First-principles data

Task: estimate the DFT (PBE) result for SnSi4C5 (R3m) (remark: doubtful: it includes the strain energy of another functional's geometry).
Answer: formation energy from the elements 0.08 eV/atom

Q: What does DFT (r2SCAN) give for Bi1 O2 (P4_2/mnm) (started as rutile)?
A: The formation energy from the elements is -1.04 eV/atom.

Q: What does PET-OMat-S (machine-learned potential) give for C3 Nb1 Ta1 V1 (C2/m) (C2/m order with 56% unlike pairs)?
A: The formation energy from the elements is -0.52 eV/atom.

Q: What does DFT (PBEsol) give for C1 Ge1 Sn1 Ta1 (P3m1)?
A: The formation energy from the elements is 0.67 eV/atom.

Task: estimate the vdW-DF-C09 result for Al2 B1 La1 O6 (R32) (remark: doubtful: it includes the strain energy of another functional's geometry).
Answer: formation energy from the elements -2.83 eV/atom

Task: estimate the SevenNet-0 (machine-learned potential) result for Pt1 Sb2 (P-3m1) (remark: doubtful: it relaxed to a cell whose proportions differ from the given one's by over 8%).
Answer: formation energy from the elements -0.41 eV/atom
When Pt1 Sb2 (Pa-3) is measured, the formation enthalpy is -161 kJ/mol (at 298 K, by direct synthesis calorimetry).

Q: What does rSCAN give for Nb1 Ni9 Zn2 (P4/mmm) (remark: doubtful: it includes the strain energy of another functional's geometry)?
A: The formation energy from the elements is -0.19 eV/atom.

Q: What does PBE+D3(BJ) give for Hf1 S8 V2 Zr1 (P2/m)?
A: The formation energy from the elements is -1.25 eV/atom.

Task: estimate the DFT (PBE) result for Mn9 Si2 Sn3 Tm3 (P-62m).
Answer: formation energy from the elements -0.13 eV/atom

Task: estimate the DFT (PBE) result for As1 Cd4 O4 Y1 (P4/mmm).
Answer: formation energy from the elements -1.24 eV/atom

Task: estimate the PET-MAD-S 1.6+D3(BJ) (machine-learned potential) result for Hg3 S2 Se1 (R3).
Answer: formation energy from the elements -0.26 eV/atom

Q: What does PBE+D3(BJ) give for S2 Se6 Sn3 Ti1 (P3m1)?
A: The formation energy from the elements is -0.57 eV/atom.

Task: estimate the PET-OMat-S (machine-learned potential) result for Mo1 Pd1 Si1 (F-43m).
Answer: formation energy from the elements 0.30 eV/atom

Q: What does PBEsol+D3(BJ) give for Ba2 Cs1 I2 P1 (P-6m2)?
A: The formation energy from the elements is -1.61 eV/atom.

Q: What does MACE-MPA-0 (machine-learned potential) give for Cr6RuIrN2 (P4/mmm)?
A: The formation energy from the elements is -0.26 eV/atom.

Q: What does PET-OMat-S+D3(BJ) (machine-learned potential) give for InGa3Se4 (P3m1)?
A: The formation energy from the elements is -0.52 eV/atom.

Q: What does DFT (r2SCAN) give for B1 Ni1 Zn1 (Pmn2_1) (remark: doubtful: it includes the strain energy of another functional's geometry)?
A: The formation energy from the elements is 0.03 eV/atom.

Task: estimate the DFT (PBE) result for Mn2NH (R-3m).
Answer: formation energy from the elements -0.18 eV/atom

Task: estimate the RPBE result for Cd1 P1 Sb1 Si1 (R3m).
Answer: formation energy from the elements 0.24 eV/atom

Task: estimate the PET-OMat-S (machine-learned potential) result for Co2 Ni1 S4 (C2/m).
Answer: formation energy from the elements -0.38 eV/atom

Q: What does DFT (r2SCAN) give for Au1 Ga1 O3 (C2/c) (remark: doubtful: it includes the strain energy of another functional's geometry)?
A: The formation energy from the elements is -0.97 eV/atom.

Task: estimate the DFT (PBEsol) result for Ag4 C1 S1 Sr1 (P-6m2).
Answer: formation energy from the elements 0.50 eV/atom

Q: What does DFT (PBE) give for Mg1 O6 Y2 Zr1 (P2_1/c)?
A: The formation energy from the elements is -3.33 eV/atom.

Task: estimate the DFT (PBEsol) result for K2 Nb1 O6 Ta1 (P4mm).
Answer: formation energy from the elements -2.67 eV/atom

Q: What does PBE+U give for Cu9 Eu1 Si4 (I4/mcm)?
A: The formation energy from the elements is -0.23 eV/atom.

Q: What does PBE+D3(BJ) give for GeSSe (Pc) (remark: doubtful: it includes the strain energy of another functional's geometry)?
A: The formation energy from the elements is -0.31 eV/atom.

Q: What does PBE+D3(BJ) give for Ag2H2PCl (Pm)?
A: The formation energy from the elements is 0.13 eV/atom.

Task: estimate the DFT-LDA result for B1 N2 Sc1 (Cm) (remark: doubtful: it includes the strain energy of another functional's geometry).
Answer: formation energy from the elements -1.27 eV/atom

Task: estimate the DFT (r2SCAN) result for HfTi2CN2 (P3m1).
Answer: formation energy from the elements -1.68 eV/atom

Q: What does DFT-LDA give for Nb2 O5 (Pmm2)?
A: The formation energy from the elements is -3.03 eV/atom.
When Nb2 O5 (high-temperature form, P2/m) is measured, the formation enthalpy is -454 kcal/mol, or -2.812 eV/atom (298 K).

Q: What does DFT (PBEsol) give for Be1 Pt2 Si1 (Fm-3m)?
A: The formation energy from the elements is -0.52 eV/atom.

Q: What does PET-OMAD-S (machine-learned potential) give for B6 Sb1 (R-3m)?
A: The formation energy from the elements is 0.01 eV/atom.